Simulation summary

## scandium orthoniobate (C2/c)
sX-LDA results
computed band gap: 4.79 eV
measured: ScNbO4 (monoclinic wolframite-type, P2/c): band gap = 4.8 eV (powder, UV-vis diffuse reflectance)

## strontium beryllium arsenide Sr2BeAs2 (Cmc2_1)
rMS-RPBEl results
computed band gap: 0.00 eV

## cesium strontium fluoride Cs2SrF4 (I4/mmm), +0.5% biaxial strain in the (001) plane
HISS+SOC results
computed band gap: 8.58 eV

## CoNi2Al3 intermetallic (P4/mmm)
DFT-r2SCAN results
computed band gap: 0.00 eV

## Sr2IrRuFe2Sn4 (C222), on the lattice of Sr2IrRuFe2Ge4
DFT-HSE06 results
computed band gap: 0.00 eV

## Ag2CuIn intermetallic (I4/mmm), on the lattice of Pd2CuIn
DFT-HSE06 results
computed band gap: 0.00 eV

## L12 Pt3In (Pm-3m), +1.5% uniaxial strain along [111]
DFT-PBEsol results
computed band gap: 0.00 eV
measured: unstrained Pt3In (Cu3Au type, Pm-3m): band gap = 0 eV (a metal, no gap)

## potassium gadolinium telluride KGdTe2 (R-3m), +1.6% uniaxial strain along [0001], other dimensions held
r2SCAN0 results
computed band gap: 2.52 eV

## FeAsS4 (C2/m)
r2SCAN+rVV10+SOC results
remark: not the ground state
computed band gap: 0.00 eV

## AlSiCN (P3m1), at 4 GPa
DFT-HSE06 results
computed band gap: 4.46 eV

## Sr2N2Cl (C2/c), -1% biaxial strain in the (001) plane
HISS results
computed band gap: 0.00 eV

## LuH2I (R-3m)
HSE06+D3(BJ) results
computed band gap: 2.15 eV

## La3Zn3Si2Ge (R32)
HSEsol results
computed band gap: 0.00 eV

## germanium disulphide (Pnnm), on the lattice of PbS2
DFT-r2SCAN results
computed band gap: 0.77 eV
measured: unstrained GeS2 (phase not stated): band gap = 3.4 eV

## Sr2BiSbO6 (R-3)
DD-RSH-CAM results
computed band gap: 4.16 eV

## ordered Ga0.8Al0.2As0.4P0.6 (Imm2)
DFT-HSE06 results
computed band gap: 2.05 eV

## ordered PbSe0.8Te0.2 (R-3m), +1% biaxial strain in the (0001) plane
HISS+SOC results
computed band gap: 0.17 eV

## beryllium zinc cadmium selenide BeZn2CdSe4 (P-42m)
DFT-HSE06 results
computed band gap: 2.48 eV

## ordered LiMg0.5Cd0.5P (P-4m2)
revPBE0 results
computed band gap: 2.83 eV

## Mg6GeO8 (Fm-3m), at 6 GPa
DFT-PBEsol results
computed band gap: 4.50 eV

## hafnium niobium silicide HfNbSi (Ima2), on the lattice of HfWSi
HISS results
computed band gap: 0.00 eV

## β-trisilicon tetranitride (P6_3/m), -1% uniaxial strain along [0001]
DD-r2SCANH results
computed band gap: 7.18 eV
measured: unstrained Si3N4 (amorphous): band gap = 5.0 eV (stoichiometric)

## BaRh3B2 (P6/mmm), -2% biaxial strain in the (0001) plane
DFT-HSE06 results
computed band gap: 0.00 eV

## Rh3CoGa2 intermetallic (P-3m1)
optB88-vdW+SOC results
computed band gap: 0.00 eV

## magnesium bismuth fluoride MgBi2F8 (C2/m)
r2SCAN+rVV10 results
computed band gap: 5.32 eV

## Mg2AuAg (I-4m2)
LAK results
computed band gap: 0.00 eV

## Pd5Ge2Si3 (P4/mmm)
DFT (LDA) results
computed band gap: 0.00 eV

## AlB2-type niobium diboride
sX-LDA results
computed band gap: 0.00 eV
measured: band gap = 0 eV (AlB2 type, a metal, no gap)

## SnGe3Si6 (I-4m2), -1% uniaxial strain along [110]
DFT-HSE06 results
computed band gap: 0.82 eV

## MnRuZn4 intermetallic (P4/mmm)
MN15-L results
remark: doubtful
computed band gap: 0.00 eV

## Ga2AlBSb4 (P-42m)
DFT-HSE06 results
computed band gap: 0.57 eV

## Hf2PtNiGe2 (R3m), on the lattice of Ti2PtNiGe2
evGW0@r2SCAN results
computed band gap: 1.32 eV